Compound & Symmetry & System & experimental value & Functional & Remark & Result \\
\hline
Fe6BSi2 & P-62m & - & - & PET-OMat-S (machine-learned potential) & - & mean atomic volume 10.7 Å3/atom \\
Ga₂CS & I4̄2d & constrained to the Al₂CS lattice & - & GGA-PBEsol & - & Debye temperature from elastic constants 494.3 K \\
Ni2AgSn2 & P3m1 & - & - & PET-OMat-S (machine-learned potential) & - & bulk elastic modulus 107 GPa \\
Fe & Fm3̄m & [001], [110] shear strain component = +3.6% & - & PBEsol+DMFT & - & largest long-lived d-shell local moment in the paramagnetic state 0.597 μ_B; maximum equal-time d-shell moment 1.908 μ_B; quasiparticle mass enhancement 1.873 \\
Ru2NiCu2Al5 & Cm & - & - & MS-B86bl & - & density of states within about 0.2 eV of the Fermi energy 0.418 states/eV per atom \\
Mo₅NbW₄ & P4/mmm & constrained to the Ta₄NbMo₅ lattice & - & vdW-DF-C09 & doubtful & density of states within about 0.2 eV of the Fermi energy 0.623 states/eV per atom \\
Cu₃YLa₂O₆ & C2/m & - & - & HSE & - & computed band-gap energy 3.86 eV \\
Fe₃MnGd₄Si₄ & I4̄2m & - & - & PET-OMat-S (machine-learned potential) & - & mean atomic volume 18.4 Å3/atom \\
Ca₂SeF₂ & P3̄m1 & - & - & r²SCAN & - & shear modulus (VRH average) 38.39 GPa; Hill-averaged Young's modulus 96.27 GPa; C11 102.3 GPa; C12 35.97 GPa; C13 46.51 GPa \\
KRb₂As & P6₃/mmc & - & - & WC & doubtful: it includes the strain energy of another functional's geometry & formation enthalpy -0.44 eV/atom \\
Mo2As3 & C2/m & +1% uniaxial strain along [001] & - & PBEsol+DMFT & - & largest long-lived d-shell local moment in the paramagnetic state 0.099 μ_B; maximum equal-time d-shell moment 1.757 μ_B; quasiparticle mass enhancement 1.101 \\
HNiTe₂ & Pmn2₁ & - & - & HSE12 & - & density of states within about 0.2 eV of the Fermi energy 0.120 states/eV per atom \\
2H-NbS₂ & - & +2% [112̄0] uniaxial strain & - & rev-vdW-DF2 & - & mean atomic volume 19.0 Å3/atom \\
PuGe₃ & P4/mmm & - & - & HSE & - & computed band-gap energy 0.00 eV \\
Au₂Lu & P6/mmm & [0001] axis strained by +3.6%, remaining dimensions unchanged & - & HSE & without LO-TO splitting & maximum zone-center phonon frequency (no LO-TO splitting) 150 cm-1 \\
Sc₂MgSe₄ & I4̄ & - & Sc2MgSe4 (Fd-3m): band gap 2.3 eV (powder, optical absorption) & PBEsol0 & - & computed band-gap energy 3.65 eV \\